praseodymium aluminum hydride (PrAlH6) (R-3m) by DFT-PBEsol -> heat of formation -0.35 eV per atom
hafnium tin selenide (Hf3SnSe8) (P2/m) by SCAN+rVV10 -> heat of formation -1.15 eV per atom
monoclinic NbYO4 by DFT (r2SCAN) -> a-axis lattice constant 7.071 Å, unit cell dimension b 10.98 Å, lattice constant c 5.089 Å [experimental value: a = 7.645, b = 10.999, c = 5.317 Å (structure refinement by Weitzel & Schröcke, on the paper's own axes)]
In6N2P3As (P3m1), Ge replacing P (site 1 of 3), site fraction 1/9 by DFT (LDA) (remark: doubtful: it includes the strain energy of another functional's geometry) -> substitutional energy 1.31 eV
BaSbGaS4 (P21/m), Cd replacing Ga, site fraction 1/4 by PET-OMat-S (machine-learned potential) -> substitutional energy 1.66 eV
Ta4In (C2/m), (100) surface, 6.8 Å film by r²SCAN+SOC (remark: doubtful: it includes the strain energy of another functional's geometry) -> surface energy 3.62 J/m²
Al4HfZr2C6 (R3m), In substituting for Al (site 2 of 4), 1 in 16 by DFT-PBEsol -> substitutional energy 2.20 eV
ordered PtSe1.5Te0.5 (P3m1), neutral Te-on-Pt antisite (site 4 of 4), cell size N_atoms = 36 by HSE06+D3(BJ) (remark: doubtful: the average over energy may be far from the value at the Fermi level itself, and can even change the other way) -> near-Fermi-level density of states (DOS, window half-width ≈ 0.4 eV) 0.219 states/eV per atom
potassium zinc indium chloride (KZnInCl6) (C2) by HSE03 -> theoretical band gap 4.90 eV
Hf-Rh-Co compound Hf3RhCo2 (P4/mmm) by AM05 (remark: doubtful) -> max. atomic spin moment m_s 0.373 μB
RuRh2NiAl4 (P4mm), (110) surface, 8.4 Å film by DFT (r2SCAN) -> mean NN distance 2.493 Å, slab thickness between the outermost nuclei 6.375 Å, shortest interatomic contact 2.375 Å
Ca-Y-Cu-Ga compound CaYCu2Ga4 (Amm2), (110) face, slab thickness = 3.6 Å by hybrid DFT (HSE06) -> near-Fermi-level density of states (DOS, window half-width ≈ 0.2 eV) 0.439 states/eV per atom